hybrid DFT (HSE06) predicts that Cu2BaO2 (I41/amd) has a theoretical least direct gap of 2.59 eV.

hybrid DFT (HSE06) predicts that La3AlO6 (Cmc21) has a theoretical least direct gap of 5.87 eV.

DFT (r2SCAN) predicts that Zn3MgS4 (P-43m) has a theoretical least direct gap of 2.94 eV. In experiments on Zn0.75Mg0.25S (alloy, P63mc), the band gap is 3.95 eV (film, 300 K, optical transmission).

hybrid DFT (HSE06) predicts that scheelite-type CaMoO4 (I41/a) has a theoretical least direct gap of 4.86 eV and a theoretical band gap with spin-orbit coupling of 4.86 eV. Experiment gives CaMoO4 (I41/a) a band gap of 3.87 eV (powder, optical band gap).